Q: What does SCAN give for FeCo6Pt (#123)?
A: The magnetic moment is 1.77 μ_B/atom.

Task: estimate the r²SCAN0 result for Rb3Na2Br5 (I4/mmm) (at 8 GPa).
Answer: theoretical minimum vertical band gap 6.810 eV

Task: estimate the LDA result for beta-GaSe (biaxial ε∥ = +2%, (0001) plane).
Answer: mean atomic volume 24.3 Å3/atom
As measured, unstrained GaSe (P63/mmc) has a volume of 24.13 Å³/atom (diffraction).

Task: estimate the HSE06 result for cubic AlP.
Answer: theoretical minimum vertical band gap 4.216 eV
In experiments on AlP (F-43m), the smallest direct gap is 3.62 eV (zincblende, 300 K, excitonic gap, photoluminescence).

Q: What does rev-vdW-DF2 give for BN (#187) (biaxial ε∥ = +2%, (0001) plane) (remark: without LO-TO splitting)?
A: The ω_max(Γ) is 1238 1/cm.
In the lab, unstrained BN (hexagonal, AA' stacking, P63/mmc) shows a highest zone-centre phonon of 1366 cm⁻¹ (Raman spectroscopy).

Q: What does PET-MAD-S 1.6+D3(BJ) (machine-learned potential) give for In3GaSe3S (#156) (biaxial ε∥ = +1.5%, (0001) plane)?
A: The mean atomic volume is 27.8 Å3/atom.

Task: estimate the HSE06@PBE result for HfSnO4 (#65) (biaxial ε∥ = -2.25%, (001) plane).
Answer: theoretical energy band gap 4.37 eV

Task: estimate the PBE result for CuAuO2 (R-3m) (on the lattice of CuInO2).
Answer: density of states within about 0.2 eV of the Fermi energy 0.677 states/eV per atom and average Fermi velocity 2.364 10⁵ m/s

Task: estimate the MS2 result for Li2ScAsS4 (#12).
Answer: ΔEf -1.29 eV per atom

Q: What does EAM (force field) give for CoAg (P4/nmm)?
A: The min. optical phonon freq. at Γ (imag. as negative) is 94.33 1/cm.

Q: What does PBE give for CoCO3 (R-3c) (-1.5% uniaxial strain along [0001])?
A: The largest on-site spin moment is 2.485 μ_B, the strain energy Es is 0.733 meV per atom and the uniaxial stress σ (positive in tension) is -1.733 GPa.

Task: estimate the AM05 result for CsPbI3 (I4/mcm) (+2.4% uniaxial strain along [100]).
Answer: theoretical minimum vertical band gap 1.516 eV

Task: estimate the PET-OMat-S (machine-learned potential) result for ZrW3N4 (#12).
Answer: min. optical phonon freq. at Γ (imag. as negative) -188.1 1/cm

Task: estimate the MACE-MPA-0 (machine-learned potential) result for Pt8GeSi7 (#8).
Answer: mean atomic volume 15.4 Å3/atom

Q: What does PET-OMAD-S (machine-learned potential) give for AuPS4 (#82) (remark: doubtful: it relaxed to a cell whose proportions differ from the given one's by over 8%)?
A: The isotropic shear modulus μ (Hill approximation) is 16.81 GPa, the Young's modulus E in the Hill approximation is 41.23 GPa, the elastic tensor component C11 is 63.45 GPa, the elastic tensor component C12 is 0.37 GPa, the elastic tensor component C13 is 20.50 GPa and the elastic tensor component C33 is 25.70 GPa.

Task: estimate the B3LYP result for MgSc2GeO6 (#123).
Answer: theoretical energy band gap 2.70 eV

Task: estimate the PET-OMat-S (machine-learned potential) result for SrCa6Cd (#123) (biaxial ε∥ = -1.6%, (001) plane) (remark: doubtful: it relaxed to a cell whose proportions differ from the given one's by over 8%).
Answer: mean atomic volume 39.3 Å3/atom

Task: estimate the PBEsol0 result for Sc2InAlN4 (#8) (under 2.5 GPa).
Answer: theoretical energy band gap 3.13 eV

Q: What does LDA give for B20 NiSi (#198) (remark: doubtful: it includes the strain energy of another functional's geometry)?
A: The energy difference ΔE with respect to the Pnma phase is 105.9 meV per atom.

Task: estimate the rev-vdW-DF2 result for Mo2SeTe3 (P-6m2) (+1% biaxial strain in the (0001) plane, other dimensions held).
Answer: mean nearest-neighbour distance 2.679 Å, d_min(Mo–first shell) 2.579 Å and maximum first-shell bond length around molybdenum 2.735 Å

Q: What does PBE+U give for Ca2GdIn2P4 (#58)?
A: The ΔEf is -0.81 eV per atom.

Q: What does PBE give for antiperovskite Sc3BIn (#221)?
A: The mean atomic volume is 20.6 Å3/atom.
As measured, it has a volume of 18.96 Å³/atom (diffraction).

Task: estimate the PBEsol result for Sn2Sb2Te5 (P-1) (P-1 order with 39% unlike pairs).
Answer: mean atomic volume 32.4 Å3/atom

Q: What does PET-OMat-S (machine-learned potential) give for NbBGe2 (R3m) (remark: without LO-TO splitting)?
A: The ω_max(Γ) is 493 1/cm.

Q: What does SevenNet-l3i5 (machine-learned potential) give for ZnHgAsBr (#156)?
A: The ΔEf is -0.28 eV per atom.

Task: estimate the PBEsol result for Co3PtSi4 (#146).
Answer: lattice constant a 6.363 Å, lattice constant c 7.904 Å, mass density 8.703 g cm⁻³, mean nearest-neighbour distance 2.350 Å, d_min(Co–first shell) 2.338 Å and maximum first-shell bond length around cobalt 2.806 Å

Q: What does PBEsol give for TeSe (#5) (C2-type order, 100% pairs of dissimilar atoms)?
A: The ΔEf is -0.02 eV per atom.

Task: estimate the HSE06@PBE result for BaAl2ZrS6 (I-42m).
Answer: theoretical minimum vertical band gap 1.419 eV

Task: estimate the SevenNet-l3i5+D3(BJ) (machine-learned potential) result for Cs2PbCl3I3 (#160).
Answer: ΔEf -1.33 eV per atom

Q: What does HSE06@PBE give for sphalerite (ZnS)?
A: The theoretical energy band gap is 3.31 eV.
Measurements on it find a band gap of 3.7 eV (sphalerite, 0 K).

Task: estimate the PET-OMAD-S (machine-learned potential) result for Sr2Hg4CdAl (#166).
Answer: ΔEf -0.38 eV per atom

Task: estimate the PBE result for NbP (#187) (biaxial ε∥ = -1.5%, (0001) plane).
Answer: mean atomic volume 15.9 Å3/atom